DFT results

crystal; symmetry; case; experimental value; functional; remark; result
TiZr3O8; Pmm2; -; -; HSE06+D3(BJ); -; calculated energy gap 4.19 eV
Cs6OCl4; R-3c; -; -; GGA-PBEsol; doubtful; reciprocal of the direction-averaged inverse hole effective mass 5.420 mₑ
VCo2Ge; Fm-3m, #225; 4 GPa; -; SevenNet-0 (machine-learned potential); -; mean atomic volume 11.9 Å3/atom
Ca2Mg4SbBi3; P3m1, #156; cell parameters taken from Ca2Mg4AsBi3; -; TASK; -; calculated minimum direct energy gap 2.693 eV
Zr3MoN4; Cmmm, #65; -0.75% strain applied along the [010] axis; -; DFT-LDA; -; electronic density of states near the Fermi level (within about 0.2 eV) 0.320 states/eV per atom
cubic BaFeO3; Pm-3m; -; BaFeO3 (R3m): volume 13.08 Å³/atom (293 K, diffraction); MACE-MPA-0 (machine-learned potential); -; mean atomic volume 13.1 Å3/atom
InGaSe3; R32, #155; -; -; GGA-PBEsol; -; "electronic density of states near the Fermi level (within about 0.2 eV) 0.129 states/eV per atom; arithmetic mean of the Voigt and Reuss shear moduli 18.08 GPa; Young's modulus (Voigt–Reuss–Hill average) 49.85 GPa; C11 106.1 GPa; C12 65.59 GPa; C13 43.73 GPa"
MgMnTe2; P-3m1; -; -; GGA-PBE; not the ground state; highest spin magnetic moment among all atomic sites 4.220 μ_B
hexagonal GeSb4Te7; -; -; formation enthalpy -135.32 kJ/mol (layered tetradymite-like, 298 K, silver-saturated, extrapolated from 455-505 K, EMF of galvanic cells); rev-vdW-DF2; -; formation enthalpy -0.13 eV per atom
scheelite-type AgTcO4; -; +3% strain applied along the [001] axis; unstrained AgTcO4 (I41/a): volume 13.84 Å³/atom (100 K, diffraction); PET-OMAD-S (machine-learned potential); -; mean atomic volume 13.2 Å3/atom
Ag5AsS4; Cmc21; -; -; GGA-PBEsol; -; formation enthalpy -0.08 eV per atom
SrLuAl4Ge4; P2/m, #10; biaxial ε∥ = +2.4%, (001) plane; -; GGA-PBE; -; "unit cell dimension a 7.087 angstrom; lattice parameter b 4.366 angstrom; unit cell dimension c 7.322 angstrom; density ρ 4.845 g cm⁻³; ⟨dNN⟩ 2.668 angstrom; minimum first-shell coordination distance d_min of Al 2.547 angstrom"
ordered W0.75Mo0.25Se2; Pmm2, #25; 1.5 GPa; -; GLLB-SC; -; reciprocal of the direction-averaged inverse hole effective mass 0.810 mₑ
CoNiGeSi; P21, #4; -; -; SevenNet-0 (machine-learned potential); -; mean atomic volume 11.8 Å3/atom
orthorhombic MgGeN2; Pna21, #33; biaxial ε∥ = -0.75%, (001) plane; "MgGeN2 (wurtzite-derived orthorhombic, Pna21): a = 5.494, b = 6.611, c = 5.166 Å (powder, on the paper's own axes); unstrained MgGeN2 (Pna21): density 4.41 g/cm³ (X-ray density, X-ray powder diffraction)"; GGA-PBE; -; "unit cell dimension a 5.508 angstrom; lattice parameter b 6.609 angstrom; unit cell dimension c 5.246 angstrom; density ρ 4.346 g cm⁻³; ⟨dNN⟩ 1.922 angstrom; minimum first-shell coordination distance d_min of Ge 1.866 angstrom"
CaMg; Imma, #74; -; -; MACE-MPA-0 (machine-learned potential); -; formation enthalpy 0.02 eV per atom
La5AlO9; P3m1, #156; -; -; AM05; doubtful; reciprocal of the direction-averaged inverse hole effective mass 7.321 mₑ
CoCu; C2/m, #12; -; -; GGA-PBEsol; -; net spin moment 0.78 Bohr magnetons per atom
Li3Ru3PdO8; R-3m; -; -; LDA+U; doubtful: differences from other cells or methods may come from unequal k-meshes, smearings or other settings; "electronic density of states near the Fermi level (within about 0.4 eV) 0.498 states/eV per atom; spin polarization around the Fermi energy -41.59 %; highest spin magnetic moment among all atomic sites 0.888 μ_B"
BN; P-6m2; +1.5% biaxial strain in the (0001) plane; -; r²SCAN+rVV10; -; "energy relative to the unstrained structure 13.15 meV/atom; half-trace of the in-plane stress tensor (compression negative) 15.93 GPa"
GaGe2SbS5; -; two-dimensional crystal, cell parameters taken from ScGe2SbS5; -; GGA-PBE; -; average electron effective mass 0.18 mₑ
AgIn; P-6m2, #187; -; -; r2SCAN meta-GGA; -; "electronic density of states near the Fermi level (within about 0.2 eV) 0.274 states/eV per atom; mean carrier speed at the Fermi energy 12.06 10⁵ m/s"
B2 TaW; -; -; -; RPBE; -; "electronic density of states near the Fermi level (within about 0.2 eV) 0.698 states/eV per atom; mean carrier speed at the Fermi energy 7.013 10⁵ m/s"
GaInO3; P63/mmc; -; volume 11.42 Å³/atom (diffraction); DFT-LDA; -; mean atomic volume 11.4 Å3/atom